Calculated properties

Al2B2N3As (Cm), (010) surface, 5.3 Å film by HSE → electron affinity χ 3.49 eV
tetragonal CrMnNi6 (P4/mmm) by GGA-PBEsol → electronic DOS in a window of about ±0.4 eV centered on the Fermi energy 1.133 states/eV per atom, spin polarization ratio near the Fermi energy 41.37 %, maximum site-projected spin moment 3.204 μB
cubic Bi4Si3O12 (I-43d), Au substituting for Bi, 1 out of 8 by r²SCAN → calculated energy gap between occupied and unoccupied states 1.697 eV
beta-Si3N4 (P63/m), Ir substituting for Si, 1 in 18 by HISS → calculated maximum gap around the Fermi energy 2.418 eV, calculated energy gap between occupied and unoccupied states 2.418 eV, total spin magnetic moment of the cell 1 μB, maximum site-projected spin moment 0.425 μB [experimental value: undoped Si3N4 (amorphous): band gap 5.0 eV (298 K)]
monoclinic BaYBSe4 (P2_1/m), Sr substituting for Ba, 1 out of 8 by r2SCAN+D3(BJ)-ATM+SOC (remark: doubtful: it includes the strain energy of another functional's geometry) → substitutional energy 0.43 eV
orthorhombic Fr5Br4I (Immm), (100)-oriented surface, 7.9 Å thick film by HSEsol → calculated minimum direct band gap 4.063 eV
bialkali antimonide CsK2Sb, (110)-oriented surface, 6.0 Å thick film by HSE → ionization energy 2.17 eV [experimental value: CsK2Sb (Fm-3m): ionisation energy 1.9 eV (film, photoemission threshold)]
triclinic SrCuW2O8 (P-1), Ba substituting for Sr, 1 out of 4 by HSE → calculated energy gap between occupied and unoccupied states 3.118 eV, total spin magnetic moment of the cell 4 μB, maximum site-projected spin moment 0.767 μB